Simulation summary

CsYAg8 [C2/m] was studied in DFT-PBE, where its formation energy per atom equals 0.0 eV atom⁻¹. SnGeS₂Se₂ [Pm] was studied in r²SCAN+D3(BJ), where its formation energy per atom equals -0.4 eV atom⁻¹. HfZrAl3C4 [P-6m2] was studied in PET-OMat-S (machine-learned potential), where its modulus of rigidity (Hill average) equals 145.5 GPa, its Young's modulus E in the Hill approximation equals 347.1 GPa, its C11 equals 390.2 GPa, its C12 equals 116.4 GPa, its C13 equals 87.96 GPa and its C33 equals 339.3 GPa. In the lab, unstrained FeP (MnP-type orthorhombic, helimagnetic, Pnma) shows an ordered moment of 0.46 μB (for Fe, neutron diffraction). Within DFT-r2SCAN, murashkoite (iron monophosphide) ([010]–[001] shear strain: +3.38%) is found to have a largest atomic spin magnetic moment of 1.125 μ_B. lithium peroxide (LiO) [P6̄2m] was studied in DFT-PBEsol, where its static dielectric constant κ equals 9. Within MACE-MPA-0 (machine-learned potential), Cr₂ZrTiN₄ [Pmm2] ([010] axis strained uniaxially by +0.5%) is found to have a volume of 10 Å³/atom. Within DFT-PBE, HfTi₃O₈ [P4̄m2] is found to have a theoretical VBM–CBM gap of 2.1 eV. Na₂Bi₂Fe₂O₇ [P3̄m1] was studied in PBE+U, where its net magnetic moment μ equals 0.0 μB per atom. Within DFT-PBEsol, Na₂SnPbI₆ [P4/mmm] is found to have a theoretical VBM–CBM gap of 0.5 eV. Within DFT-PBEsol, MnFeCo₃Ni₃ [P4mm] ([001] axis strained uniaxially by +3%) is found to have an average Poisson strain of -0.928 %. A sheet of WSeTe (+3% in-plane biaxial strain) was studied in DFT-PBEsol, where its E_strain equals 22.67 meV atom⁻¹ and its average in-plane stress (tensile positive) equals 3.486 N/m. magnesium chloride (MgCl₂) [P4₂/mnm] was studied in DFT-PBE, where its static dielectric constant κ equals 9.